Task: estimate the GW (G0W0@PBE) result for rocksalt strontium selenide.
Answer: calculated E_gap 3.47 eV
In experiments on it, the band gap is 3.81 eV (NaCl structure, 2 K, indirect, X-Gamma).

Q: What does PBEsol give for B2 TiRu in Pm-3m?
A: The electron-phonon resistivity at 300 K is 5.1 μΩ cm.

Q: What does PBEsol give for D0c Pt3Al?
A: The Debye temperature ΘD from the average sound velocity is 307.9 K.

Q: What does PET-OMAD-S (machine-learned potential) give for NaInSe2 in R-3m?
A: The lattice thermal conductivity (κxx + κyy + κzz)/3 at 300 K is 1.737 W m-1 K-1, the lattice thermal conductivity κ⊥ (normal to c) at 300 K is 2.107 W m-1 K-1, the κph ∥ c at 300 K is 0.998 W m-1 K-1 and the orientation-averaged phonon thermal conductivity at 300 K for isotopically pure material is 1.745 W m-1 K-1.

Task: estimate the PBEsol result for Li4Cl3F in Pm-3m.
Answer: shear modulus (VRH average) 26.20 GPa, VRH Young's modulus 64.25 GPa, Γ-point frequency of the computational cell's topmost phonon branch 338.9 cm^-1, Poisson's ratio (Hill) 0.226, polycrystalline longitudinal elastic wave velocity vl 5.821 km s⁻¹ and aggregate shear-wave velocity VS 3.462 km s⁻¹

Q: What does revPBE give for Ag in Fm-3m (+1.5% biaxial strain in the (001) plane)?
A: The electronic density of states near the Fermi level (within about 0.2 eV) is 0.275 states/eV per atom, the average vF is 14.08 10⁵ m/s, the intraband plasma frequency ωp (isotropic average) is 8.977 eV, the intraband plasma frequency ωp (E ∥ ab) is 8.982 eV, the ωp ∥ c is 8.968 eV and the orientationally averaged ρλ figure of merit is 8.812 10⁻¹⁶ Ω m².
In experiments on unstrained Ag (Fm-3m), the plasma energy is 9 eV (approximate, Drude plasma energy), the plasma energy is 8.88 eV (Drude fit to reflectance) and the plasma energy is 9.2 eV (Drude fit with constant interband permittivity).

Task: estimate the r²SCAN result for hexagonal lanthanum oxysulfide (+1.5% biaxial strain in the (0001) plane).
Answer: hole eff. mass (directional harmonic avg.) 1.795 m₀, strain energy 4.676 meV atom⁻¹ and average in-plane stress (σxx + σyy)/2 (tensile > 0) 2.579 GPa

Task: estimate the PET-OMAD-S (machine-learned potential) result for PdIn in Pm-3m (remark: without LO-TO splitting).
Answer: highest-frequency Γ mode without LO–TO splitting 146 cm^-1

Q: What does PET-MAD-S 1.6 (machine-learned potential) give for lead dihydride in P42/mnm (remark: doubtful: it relaxed to a cell whose proportions differ from the given one's by over 8%)?
A: The atomic volume is 16.3 Å³ per atom.

Task: estimate the r²SCAN result for fluorite-type scandium dihydride in Fm-3m.
Answer: atomic volume 9.0 Å³ per atom
Measurements on it find a volume of 9.12 Å³/atom (diffraction).

Q: What does PBEsol on HSE06 bands + SOC give for Sc3AlN4 in I4/mmm?
A: The 300 K electron mobility averaged over x, y and z is 309.9 cm² V⁻¹ s⁻¹, the mobility of electrons within the basal plane at T = 300 K is 388.4 cm² V⁻¹ s⁻¹, the c-axis component of the electron mobility tensor at 300 K is 152.8 cm² V⁻¹ s⁻¹, the μn (∥ strain plane, avg., 300 K) is 388.4 cm² V⁻¹ s⁻¹, the cross-plane electron mobility (normal to the strained plane, 300 K) is 152.8 cm² V⁻¹ s⁻¹ and the directionally averaged hole mobility at 300 K is 188.6 cm² V⁻¹ s⁻¹.

Q: What does SevenNet-l3i5 (machine-learned potential) give for TiWCo6 in P-6m2 (remark: without LO-TO splitting)?
A: The highest-frequency Γ mode without LO–TO splitting is 275 cm^-1.